| compound | symmetry | case | experiment | functional | remark | result |
|---|---|---|---|---|---|---|
| cubic Pt$_{3}$V | Pm-3m | - | - | r²SCAN | without LO-TO splitting | highest zone-center phonon frequency 187 cm⁻¹ |
| tetragonal CaRb$_{2}$Cl$_{2}$I$_{2}$ | I4/mmm | 6 GPa | - | GGA-PBEsol | - | calculated band gap 3.80 eV |
| trigonal SnSi$_{2}$ | P3m1 | biaxially strained by +3.6% in the (0001) plane, cell otherwise fixed | - | SevenNet-0 (machine-learned potential) | - | energy relative to the unstrained cell 23.92 meV/atom; mean in-plane stress, positive in tension 3.930 GPa |
| orthorhombic ordered SrSe$_{0.25}$S$_{0.5}$Te$_{0.25}$ | Pmmm | lattice fixed to that of Ba$_{4}$SeS$_{2}$Te | - | GGA-PBEsol | - | calculated smallest direct gap 2.213 eV |
| cubic Nb$_{2}$TaTi | F-43m | - | - | GGA-PBEsol | - | volume 17.2 Å³ per atom |
| cubic NbAlSr$_{2}$O$_{6}$ | Fm-3m | under uniaxial strain of +1.5% in the [111] direction | unstrained NbAlSr2O6 (Fm-3m): static permittivity = 25 (ceramic, microwave frequency) | GGA-PBEsol | - | static dielectric constant 29.6 |
| SrCr2C2 | I4/mmm | - | - | HSE06 | - | bulk modulus 92 GPa |
| monoclinic ZnCu$_{2}$SiS$_{2}$Te$_{2}$ | C2 | +1.5% (001) biaxial strain | - | PET-MAD-S 1.6 (machine-learned potential) | - | lowest optical phonon at the zone centre (negative if imaginary) 71.50 cm⁻¹ |
| rhombohedral VZnF$_{6}$ | R-3m | - | - | WC | - | density of states within about 0.2 eV of the Fermi level 0.566 states/eV per atom; spin polarisation near the Fermi level 98.87 %; largest spin moment on one atom 0.887 μB |
| 1T-NbTe$_{2}$ | - | uniaxial [1-100] strain of -1.5%, laterally clamped | - | r2SCAN+D3(BJ) | - | density of states within about 0.2 eV of the Fermi level 0.623 states/eV per atom; mean Fermi velocity 4.635 10⁵ m/s; energy relative to the unstrained cell 2.073 meV/atom; uniaxial stress, positive in tension -1.706 GPa |
| Pb4HgSTe4 | R3m | - | - | PET-OMAD-S (machine-learned potential) | - | volume 30.5 Å³ per atom |
| tetragonal GaKSiS$_{4}$ | I-4 | - | - | r2SCAN+D3(BJ) | - | calculated smallest direct gap 3.716 eV |
| trigonal AlGa$_{2}$As$_{3}$ | P-3m1 | - | - | MS1 | - | volume 18.6 Å³ per atom |
| tetragonal Ga$_{3}$Co$_{4}$Ge | P4/mmm | - | - | GGA-PBEsol | without LO-TO splitting | highest zone-center phonon frequency 246 cm⁻¹ |
| orthorhombic AuAgY$_{2}$Ca$_{2}$Se$_{2}$Te$_{4}$ | Amm2 | - | - | r²SCAN | - | mean electron effective mass 0.85 electron masses |
| trigonal S | P3$_{2}$21 | shear strain of +1.2% between the [1-100] and [11-20] directions | unstrained S (orthorhombic (rhombic), Fddd): highest zone-centre phonon = 473 cm⁻¹ (polycrystal, 300 K, Raman-active Ag internal mode, Raman scattering) | HSE06+D3 | without LO-TO splitting | highest zone-center phonon frequency 524 cm⁻¹ |
| rhombohedral SrRaF$_{2}$ | R-3m | - | - | r2SCAN+rVV10 | - | formation energy -3.08 eV per atom |
| trigonal Re$_{2}$TaS$_{5}$Se | P3m1 | - | - | SevenNet-l3i5 (machine-learned potential) | doubtful: it includes the strain energy of another functional's geometry | formation energy -0.50 eV per atom |
| marcasite-type RuAs$_{2}$ | - | under uniaxial strain of +2% in the [001] direction | unstrained RuAs2 (Pnnm): volume = 16.61 Å³/atom (diffraction) | GGA-PBEsol | - | volume 16.8 Å³ per atom |
| Ba2TiSnO6 | Fm-3m | at 6 GPa | - | MS1 | - | calculated band gap 3.54 eV |
| monoclinic NbCuO$_{3}$ | C2/m | +1% (001) biaxial strain | - | GGA-PBEsol | - | lowest optical phonon at the zone centre (negative if imaginary) 35.66 cm⁻¹ |
| monoclinic PbSnMo$_{2}$O$_{8}$ | P2$_{1}$ | - | - | GAM | - | formation energy -1.64 eV per atom |
| trigonal Al$_{3}$IrTi | P3m1 | - | - | PBEsol+DMFT | - | largest lasting moment of a d shell in the paramagnet 0.232 μB; largest instantaneous moment of a d shell 1.655 μB; mass enhancement of the quasiparticles 1.147 |
| orthorhombic GaAl$_{2}$BAs$_{4}$ | Pmm2 | - | - | HSEsol | - | volume 20.0 Å³ per atom |